Simulation summary

We ran PBEsol on AgLaSb2 in P4/nmm and found that its cell length a is 4.378 Å, its c-axis length is 10.65 Å, its crystallographic density D_x is 7.981 g/cm^3, its nearest-neighbor distance averaged over all atoms is 3.004 Å, its minimum first-shell distance around Ag is 2.844 Å and its longest Ag–X distance (X = first-shell neighbor) is 3.095 Å. Measurements on it find a = 4.391, c = 10.848 Å (tetragonal ZrCuSi2-type, powder XRD).